Crystal	Space group	System	Method	Result	experimental value
KCu₂H₃P₂O₈F₂	C2/m, monoclinic	-	r²SCAN+U+rVV10	density 3.40 g/cc; signed distance to the hull of all other phases (positive above) 2 meV/atom	-
orthorhombic GeSe	-	-	vdW-DF-cx	average volume per atom 22.4 Å³ per atom	volume = 22.91 Å³/atom (diffraction)
FePd₄	I4/m, tetragonal	-	r²SCAN	average volume per atom 14.5 Å³ per atom	-
Ga₂TeS₂	I4₁md, tetragonal	gap: G0W0, wavelength: 589, thickness: 500	r²SCAN with independent particles and G0W0's gap, at long wavelengths	independent-particle refractive index in the long-wavelength limit 2.37; static birefringence Δn (IPA) 0.017	-
Heusler HoCu₂In	-	-	r²SCAN	density 9.61 g/cc; signed distance to the hull of all other phases (positive above) 31 meV/atom; total DOS at the Fermi energy 0.32 per eV per atom	-
GaAl₂N₃	Cmc2₁, orthorhombic	temperature: 300, mass of: N, mass: 5.4	Boltzmann equation in r²SCAN, with N's mass set to 5.4	r2SCAN Boltzmann-transport lattice thermal conductivity κ_lat at 300 K, averaged over x, y and z, with the mass of one element artificially changed 165.72 W/mK; lattice thermal conductivity along the most conductive direction at 300 K (BTE, r2SCAN, atomic mass of one element changed) 174.82 W/mK; κ_lat along the lowest-conductivity axis (T = 300 K, BTE, r²SCAN, mass of one atomic species changed) 159.04 W/mK; κ_L,max/κ_L,min at 300 K (r²SCAN, BTE, mass of one element modified) 1.10; orientationally averaged lattice thermal conductivity κ_l at 300 K with monoisotopic elements and mass substitution on one species (Peierls–Boltzmann equation, r2SCAN) 175.82 W/mK; average frequency-normalised phonon broadening at 300 K from Boltzmann transport in r2SCAN with a modified mass for one element 0.17 %	-
Mg₂HgS₃	Cmc2₁, orthorhombic	temperature: 300	r²SCAN+rVV10	lattice thermal conductivity along the most conductive direction at 300 K (BTE, r2SCAN) 2.88 W/mK; mean κ_lat at 300 K with no phonon–isotope scattering (r2SCAN phonon BTE) 2.18 W/mK; 4-phonon to total scattering rate ratio for heat-carrying modes (phonon BTE, r2SCAN, 300 K) 27.3 %; phonon mean free path at which the normalized cumulative κ_L reaches 0.5 (BTE with r2SCAN, T = 300 K) 9.7 nm; r2SCAN-BTE κ_l ∥ a at 300 K 1.72 W/mK; κ_ph(300 K) parallel to b from the Peierls–Boltzmann equation at the r²SCAN level 1.83 W/mK	-
chalcopyrite MgSnP₂	-	temperature: 300, grain: 20, mass of: P, mass: 74.9	Boltzmann equation in r²SCAN+rVV10, with P's mass set to 74.9	r2SCAN Boltzmann-transport lattice thermal conductivity κ_lat at 300 K, averaged over x, y and z, with the mass of one element artificially changed 17.22 W/mK; lattice thermal conductivity along the most conductive direction at 300 K (BTE, r2SCAN, atomic mass of one element changed) 18.20 W/mK; κ_lat along the lowest-conductivity axis (T = 300 K, BTE, r²SCAN, mass of one atomic species changed) 16.73 W/mK; κ_L,max/κ_L,min at 300 K (r²SCAN, BTE, mass of one element modified) 1.09; orientationally averaged lattice thermal conductivity κ_l at 300 K with monoisotopic elements and mass substitution on one species (Peierls–Boltzmann equation, r2SCAN) 17.61 W/mK; average frequency-normalised phonon broadening at 300 K from Boltzmann transport in r2SCAN with a modified mass for one element 0.58 %	-